First-principles data

formula; space group; case; theory; remark; result; experimental value
BiGaIn4P4; R3m, #160; -; SevenNet-0 (machine-learned potential); without LO-TO splitting; top zone-centre optical mode 327 cm-1; -
VMoNi8; P4/m; -; DFT-HSE06; -; K_0 237 GPa; -
Pd3Rh2; R-3m, #166; +0.8% uniaxial strain along [1-100]; mBEEF; -; density of states within about 0.2 eV of the Fermi energy 1.560 states/eV per atom; -
HfN4VZr2; Cm, #8; +0.75% uniaxial strain along [100]; DFT-PBEsol; -; magnetic moment per atom 0.00 μ_B/atom; -
Nb2Ru2GeSi; Pmc21; -; OFR2; -; density of states within about 0.4 eV of the Fermi energy 0.664 states/eV per atom; -
Ag2GeS4Sr; Pmn2_1, #31; -; WC; -; conduction-band effective mass 0.20 m0; -
Br2Cl4Cs2S; I4/mmm, #139; -; DFT (LDA); -; conduction-band effective mass 0.40 m0; -
AuAg5Sn6; P-3m1; -; PET-OMat-S (machine-learned potential); -; formation energy -0.01 eV per atom; -
acetic acid (C2H4O2); Pna2_1, #33; -; r2SCAN+D3(BJ); -; volume per atom 8.9 Å3/atom; -
NbS3 (niobium trisulfide); Cmcm, #63; -; SG4; -; density of states within about 0.2 eV of the Fermi energy 0.259 states/eV per atom; -
C4H3F2N; Pbca, #61; at 3 GPa; DFT (LDA); -; conduction-band effective mass 0.59 m0; -
TiMoReS6; P3m1; -; r2SCAN+rVV10; -; "mass density 5.295 g cm⁻³; average nearest-neighbor distance ⟨d_NN⟩ 2.404 Å; cell parameter a 3.250 Å; c lattice constant 17.91 Å; average distance from the S site to its 3 nearest neighbors 2.406 Å"; -
AsCa4Cs4PSb2; Aem2, #39; -; DFT-r2SCAN; -; volume per atom 40.1 Å3/atom; -
Pb5Pt2; R-3m, #166; -; DFT-PBEsol; -; volume per atom 26.4 Å3/atom; -
CuPt4Ta3; Pmmm, #47; -; DFT-r2SCAN; -; density of states within about 0.2 eV of the Fermi energy 0.549 states/eV per atom; -
LaPd3; P6_3/mmc, #194; -; DFT-PBEsol; -; volume per atom 18.0 Å3/atom; LaPd3 (Pm-3m): volume = 18.89 Å³/atom (diffraction)